compound	space group	case	functional	highest spin magnetic moment among all atomic sites [μ_B]	experiment
Na2VWO6	Pnn2	-	r²SCAN	0.980	-
Mn2PtPd	Pmmm	+2.4% uniaxial deformation along [100]	GGA-PBE	3.806	unstrained Mn2PtPd (L1_0 (CuAu-I type), Pt/Pd disordered, P4/mmm): ordered moment = 4.093 μB (for Mn, 296 K, neutron powder diffraction)
bismuth chromite	R32	-3% uniaxial deformation along [0001]	PBE+U	2.943	unstrained BiCrO3 (C2/c): ordered moment = 2.55 μB (for Cr, by neutron diffraction)
CuFeC2O6	R-3	-2.25% biaxial strain in (0001), no Poisson relaxation	B3LYP	3.916	-
Ca2CoTe3O9	P-1	-	r²SCAN	2.670	-
KCr3O8	C2/m	+2% strain along the [001] axis, no transverse cell relaxation	GGA-PBE	2.667	-
chromic iodide	R-3	-	HSE	3.211	ordered moment = 3 μB (for Cr, 4 K, neutron powder diffraction)
CrSnO4	P21/c	-	r²SCAN	0.000	-